Calculated properties

compound, space group, theory, remark, bulk modulus [GPa], expt.
Bi2ZnB2O7, Pba2, RPBE, -, 72, -
cubic Hf3N4, I-43d, optB88-vdW, -, 228, "bulk modulus 250 GPa (cubic Th3P4 type, approximate, preliminary, pressure derivative fixed at 4)"
Mo, No. 229, PBE, -, 262, "bulk modulus 273 GPa (bcc, powder, 300 K, synchrotron XRD in diamond anvil cell)"
strontianite (SrCO3), No. 62, optB86b-vdW, -, 64, "bulk modulus 58 GPa (strontianite, diamond-anvil direct volume measurement)"
intermetallic CeSn3, No. 221, BEEF-vdW, -, 53, bulk modulus 54 GPa
K, No. 229, PBE, -, 4, bulk modulus 3.2 GPa (300 K)
Be3Mn4Si3O12S, No. 218, r2SCAN, -, 120, "bulk modulus 111 GPa (helvite, single crystal, single-crystal compression)"
BaFeSi4O10, P4/ncc, "r²SCAN+D3, Reuss's bound, as under hydrostatic pressure", D3 may have made this false, 86, "bulk modulus 62 GPa (gillespite I (tetragonal), single crystal, isothermal, static compression)"
C-type Sc2O3, -, revPBE+D3, -, 172, bulk modulus 188 GPa (isothermal)
tungsten boride (W5B21), No. 176, rev-vdW-DF2, -, 286, -
scheelite-type CaMoO4, No. 88, revPBE, -, 63, "bulk modulus 80.17 GPa (tetragonal, single crystal, 298 K, Hill average of single-crystal constants, adiabatic, ultrasonic pulse)"
lithium fluoride (LiF), No. 225, "PET-MAD, Reuss's bound at 300 K, on a structure that the potential relaxed and DFT didn't", -, 60, bulk modulus 66.5 GPa (ultrasonic)
spinel FeCr2O4, -, "PET-OMat, Reuss's bound at 300 K, on a structure that the potential relaxed and DFT didn't", -, 154, "bulk modulus 203.7 GPa (298 K, adiabatic)"
chalcopyrite AgGaS2, No. 122, PBE+D3, -, 68, "bulk modulus 60 GPa (isothermal, static compression)"
TiOCl, No. 59, "rVV10, Reuss's bound, as under hydrostatic pressure", -, 34, "bulk modulus 31 GPa (orthorhombic layered oxyhalide, ambient-pressure phase, 300 K, synchrotron x-ray powder diffraction)"
B1 RbBr, -, vdW-DF-cx, -, 13, bulk modulus 16 GPa (4.2 K)